Simulation summary

Within PBE+U, trigonal Rb2Bi2Mn2O7 [P-3m1] is found to have a ΔHf of -1.71 eV/atom.

Within PET-OMat-S (machine-learned potential), wurtzite InN [P6_3mc] is found to have a VRH shear modulus G of 55.64 GPa, a Hill-averaged Young's modulus of 144.4 GPa, a c11 of 198.5 GPa, a c12 of 84.22 GPa, a c13 of 76.80 GPa and a c33 of 198.6 GPa. When it is measured, the C12 is 104 GPa (wurtzite, 300 K). When InN (P63mc) is measured, the C11 is 225 GPa (film, grazing-incidence inelastic x-ray scattering), the C13 is 108 GPa (film, grazing-incidence inelastic x-ray scattering) and the C33 is 265 GPa (film, grazing-incidence inelastic x-ray scattering).